{"compound": "B1 CaSe", "method": "PBEsol", "volume [Å³ per atom]": 25.3}
{"compound": "titanite-type CaO₅Si₂", "space_group": "C2/c", "observed": "volume = 10.00 Å³/atom (diffraction)", "method": "r2SCAN, at 300 K with vibrations", "volume [Å³ per atom]": 10.1}
{"compound": "CoBr2", "space_group": "P-3m1", "method": "B3LYP", "remark": "it relaxed far from the starting structure", "volume [Å³ per atom]": 38.8}
{"compound": "InLi", "space_group": "Fd3̄m", "observed": "volume = 19.53 Å³/atom (diffraction)", "method": "vdW-DF3-opt2", "volume [Å³ per atom]": 19.9}
{"compound": "Al₃H₃Mn₂O₁₄Si₃", "space_group": "P2₁/m", "observed": "volume = 9.33 Å³/atom (diffraction)", "method": "r2SCAN0", "volume [Å³ per atom]": 8.9}
{"compound": "Fe₂P", "space_group": "P6̄2m", "observed": "volume = 10.77 Å³/atom (diffraction)", "method": "PBEsol, at 300 K with vibrations, on the crystal relaxed again in that", "volume [Å³ per atom]": 10.8}
{"compound": "KDP-type AsH₆NO₄", "observed": "volume = 9.53 Å³/atom (diffraction)", "method": "r2SCANh", "volume [Å³ per atom]": 9.3}
{"compound": "cubic BP", "observed": "volume = 11.68 Å³/atom (diffraction)", "method": "revPBE", "volume [Å³ per atom]": 11.9}
{"compound": "Nd₂Te₃", "space_group": "Pnma", "observed": "volume = 31.72 Å³/atom (153 K, diffraction)", "method": "LAK", "volume [Å³ per atom]": 34.9}
{"compound": "Ge₂Sr", "space_group": "P3̄m1", "observed": "volume = 25.11 Å³/atom (diffraction)", "method": "r2SCAN-L", "volume [Å³ per atom]": 25.4}
{"compound": "wurtzite MgTe", "space_group": "P6₃mc", "observed": "volume = 32.42 Å³/atom (diffraction)", "method": "rVV10", "volume [Å³ per atom]": 34.6}
{"compound": "KS₄SiYb", "space_group": "P2₁", "observed": "volume = 24.10 Å³/atom (298 K, diffraction)", "method": "r2SCAN+rVV10", "volume [Å³ per atom]": 23.9}
{"compound": "ErAu2", "space_group": "I4/mmm", "observed": "volume = 19.94 Å³/atom (diffraction)", "method": "PBE0", "volume [Å³ per atom]": 20.3}
{"compound": "S₃TaTl", "space_group": "Pnma", "observed": "volume = 22.97 Å³/atom (diffraction)", "method": "rev-vdW-DF2", "volume [Å³ per atom]": 23.1}
{"compound": "tetragonal Br₅CsPb₂", "method": "PBE+D3", "volume [Å³ per atom]": 34.0}
{"compound": "BPt₂", "space_group": "P6₃/mmc", "method": "RPBE", "volume [Å³ per atom]": 13.2}
{"compound": "dolomite CaMg(CO3)2", "space_group": "R-3", "observed": "volume = 10.65 Å³/atom (diffraction)", "method": "PBEsol", "volume [Å³ per atom]": 10.6}
{"compound": "AuSe", "space_group": "C2/m", "observed": "volume = 23.02 Å³/atom (diffraction)", "method": "PBE", "volume [Å³ per atom]": 28.4}
{"compound": "Pb3(B3O7)(NO3)", "space_group": "Pnma", "observed": "volume = 13.46 Å³/atom (293 K, diffraction)", "method": "PBE", "volume [Å³ per atom]": 14.6}
{"compound": "H₂Pr", "space_group": "Fm3̄m", "observed": "volume = 13.80 Å³/atom (diffraction)", "method": "revPBE", "volume [Å³ per atom]": 14.6}
{"compound": "Ni3P", "space_group": "I-4", "observed": "volume = 10.98 Å³/atom (diffraction)", "method": "r2SCANh", "volume [Å³ per atom]": 10.5}
{"compound": "SnNb2O6", "space_group": "C2/c", "observed": "volume = 12.87 Å³/atom (diffraction)", "method": "r2SCAN0", "volume [Å³ per atom]": 12.8}
{"compound": "B₂CLuNi₂", "space_group": "I4/mmm", "method": "r2SCANh", "volume [Å³ per atom]": 10.3}
{"compound": "AlSb", "observed": "volume = 28.86 Å³/atom (diffraction)", "method": "MACE-MPA-0 (a learned potential that was trained on PBE), at its own relaxed structure and not DFT's", "volume [Å³ per atom]": 29.9}
{"compound": "argyrodite-type Ag₇AsS₆", "observed": "volume = 20.52 Å³/atom (diffraction)", "method": "revPBE+D3", "volume [Å³ per atom]": 19.4}
{"compound": "Cd₄I₃P₂", "space_group": "Pbca", "observed": "volume = 28.83 Å³/atom (diffraction)", "method": "r2SCAN+rVV10", "volume [Å³ per atom]": 28.8}
{"compound": "AlB2-type TaB2", "space_group": "P6/mmm", "observed": "volume = 8.81 Å³/atom (diffraction)", "method": "r2SCAN+rVV10", "volume [Å³ per atom]": 9.1}
{"compound": "chalcopyrite CdGeP₂", "observed": "volume = 22.15 Å³/atom (diffraction)", "method": "r2SCAN", "volume [Å³ per atom]": 22.5}
{"compound": "AsI3", "space_group": "R-3", "observed": "volume = 40.19 Å³/atom (diffraction)", "method": "HSEsol", "volume [Å³ per atom]": 38.5}
{"compound": "Ca2Mg5Si8O22(OH)2", "space_group": "C2/m", "observed": "volume = 11.03 Å³/atom (diffraction)", "method": "r2SCANh", "volume [Å³ per atom]": 11.0}
{"compound": "LaTi2Al20", "space_group": "Fd-3m", "observed": "volume = 17.52 Å³/atom (298 K, diffraction)", "method": "PBEsol", "volume [Å³ per atom]": 17.1}
{"compound": "O₂Se", "space_group": "P4₂/mbc", "observed": "volume = 14.58 Å³/atom (139 K, diffraction)", "method": "HSE06+D3", "volume [Å³ per atom]": 14.4}